* intermetallic LiCa2Mg (space group #225): DFT-PBE cell volume per atom 31.4 Å3/atom
* orthorhombic strontium stannate (space group #62): PET-OMAD-S+D3(BJ) (machine-learned potential) cell volume per atom 13.0 Å3/atom [lab value: volume 13.13 Å³/atom (diffraction)]
* LaCuCoGe2 (lanthanum copper cobalt germanide) (space group #119): DFT-PBEsol cell volume per atom 17.2 Å3/atom
* Pb4TeSe3 (space group #221): GFN1-xTB (tight binding) cell volume per atom 27.2 Å3/atom
* Pd4SeS7 (space group #146): DFT-PBE cell volume per atom 18.0 Å3/atom
* MgO (space group Fm-3m): DFT-PBE cell volume per atom 9.8 Å3/atom [lab value: volume 9.34 Å³/atom (diffraction)]
* selenium disulfide (space group #5): PBE+D3(BJ) (remark: doubtful) cell volume per atom 23.7 Å3/atom
* Hg4STe3 (space group #42): r2SCAN+D3(BJ) cell volume per atom 32.4 Å3/atom